DFT results

compound & space group & case & theory & remark & result & lab value \\
\hline
cubic BaCdMgTeO6 & F-43m & - & DFT (r2SCAN) & - & cell volume per atom 12.6 Å^3/atom & - \\
wurtzite GaAs & P63mc & +3% biaxial strain in the (0001) plane, other dimensions held & GFN1-xTB (tight binding) & - & lowest optical-branch frequency at the BZ center (negative for an imaginary mode) 50.43 cm-1 & - \\
InAlP2 & P3m1 & - & CHGNet 0.3.0+D3(BJ) (machine-learned potential) & - & cell volume per atom 22.3 Å^3/atom & - \\
tetragonal AgCuIn4 & I422 & uniaxial ε_[001] = +3%, ε⊥ = 0 & DFT (r2SCAN) & doubtful & strain energy per atom 4.389 meV atom⁻¹ & - \\
monoclinic Ga2Al5As7 & C2 & ε_biax = +3% in the (100) plane, all other strains zero & PBE0@PBE & - & calculated E_gap 2.27 eV & - \\
rhombohedral Ni4AgCuSn2 & R-3m & - & DFT (PBE) & - & cell volume per atom 14.2 Å^3/atom & - \\
rhombohedral VTaC2 & R-3m & - & DFT (PBE) & - & DOS near EF (about ±0.2 eV) 0.421 states/eV per atom; mean Fermi velocity ⟨vF⟩ 4.762 10⁵ m/s & - \\
rock-salt HfC & Fm-3m & -1% biaxial strain in the (001) plane & DFT (PBE) & - & lowest optical-branch frequency at the BZ center (negative for an imaginary mode) 410.6 cm-1 & - \\
trigonal YLiOSe & P3m1 & lattice fixed to that of YLiOTe & GW (G0W0@PBE) & - & calculated direct gap Eg,dir 2.288 eV & - \\
trigonal InGaN2 & P3m1 & - & HSEsol & - & calculated direct gap Eg,dir 1.230 eV & In0.5Ga0.5N (alloy, wurtzite, P63mc): band gap 1.75 eV (film, 295 K, optical absorption) \\
rhombohedral MgZnO2 & R3m & under biaxial strain of +2.4% in the (0001) plane & DFT (r2SCAN) & without LO-TO splitting & ω_max(Γ) 540 cm-1 & - \\
tetragonal HfCu2Al & P4mm & - & DFT (r2SCAN) & - & cell volume per atom 14.8 Å^3/atom & - \\
Ga3N2Sb & P3m1 & - & r2SCAN+rVV10 & - & cell volume per atom 16.5 Å^3/atom & - \\
orthorhombic SnSb & Pmna & under biaxial strain of -3% in the (001) plane & DFT (PBE) & - & average in-plane stress (σxx + σyy)/2 (tensile > 0) -2.393 GPa & - \\
MnTaN2 & P-6m2 & - & WC & not the ground state & magnetic moment per atom 0.50 μB/atom & - \\
TiOCl & - & 2D sheet, biaxially strained in plane by -1.2% & DFT (PBEsol) & - & electron work function 5.16 eV & - \\
rhombohedral Gd2Ir15Au2 & R-3m & - & PBE+U & - & unit-cell edge length a 9.176 Å; c 13.14 Å & - \\
rhombohedral RuRh & R-3m & - & DFT (r2SCAN) & - & mean Fermi velocity ⟨vF⟩ 6.347 10⁵ m/s & - \\
monoclinic Ti3SiO8 & C2/m & under biaxial strain of +0.8% in the (001) plane & PET-OMat-S (machine-learned potential) & - & cell volume per atom 10.1 Å^3/atom & - \\
orthorhombic HfZr2TiS8 & Amm2 & - & DFT (PBE) & doubtful: it includes the strain energy of another functional's geometry & ΔEf -1.37 eV atom⁻¹ & - \\
Ca6CP2Te & P4/mmm & - & MACE-MPA-0 (machine-learned potential) & without LO-TO splitting & ω_max(Γ) 359 cm-1 & - \\
monoclinic NbSnO4 & P2/c & - & DFT (PBE) & - & cell volume per atom 13.1 Å^3/atom & - \\
cubic Ba2ZrTiO6 & Fm-3m & at p = 15 GPa & DFT (PBE) & - & mean clamped-ion dielectric constant 5.596 & - \\
antiperovskite Sc3AlC & Pm-3m & - & PET-OMat-S (machine-learned potential) & - & K0 98 GPa & - \\
orthorhombic Li2Ga & Cmcm & under biaxial strain of +1.5% in the (010) plane & DFT (r2SCAN) & doubtful & b lattice parameter 9.255 Å; mean nearest-neighbor separation 2.643 Å; distance from lithium to the closest atom in its first coordination shell 2.655 Å; strain perpendicular to the (010) plane -0.878 % & Li2Ga (Cmcm): a = 4.562, b = 9.542, c = 4.364 Å (diffraction, on the paper's own axes) \\
GeSn3O4 & Cm & - & HSE03 & - & calculated E_gap 1.96 eV & - \\
trigonal TiSi2C3 & P3m1 & - & DFT-LDA & - & me* 1.07 m_0 & - \\
trigonal MgCdZnTe3 & P3m1 & - & DFT (r2SCAN) & - & Debye temperature derived from elastic moduli 188.6 K & - \\
In2Ga3BSb6 & P3m1 & - & PET-MAD-S 1.6 (machine-learned potential) & - & elastic stiffness coefficient c44 24.14 GPa; Poisson's ratio (Hill) 0.271; theoretical Vickers hardness (Hv, empirical model) 4.000 GPa; speed of sound (longitudinal, polycrystalline) 3.868 km s⁻¹; vt (polycrystal) 2.169 km s⁻¹; Debye temperature derived from elastic moduli 233.9 K & - \\
tetragonal Cu2PbSnTe4 & I-4 & under biaxial strain of +0.8% in the (100) plane & PBE+D3 & - & DOS near EF (about ±0.2 eV) 0.561 states/eV per atom; strain energy per atom -0.457 meV atom⁻¹; average in-plane stress (σxx + σyy)/2 (tensile > 0) 0.219 GPa & - \\
orthorhombic Ba3Ti2SnO9 & Cmm2 & - & DFT (PBEsol) & - & calculated E_gap 2.44 eV & - \\
trigonal CaGaSnH & P3m1 & - & DFT-LDA & - & ΔEf -0.49 eV atom⁻¹ & - \\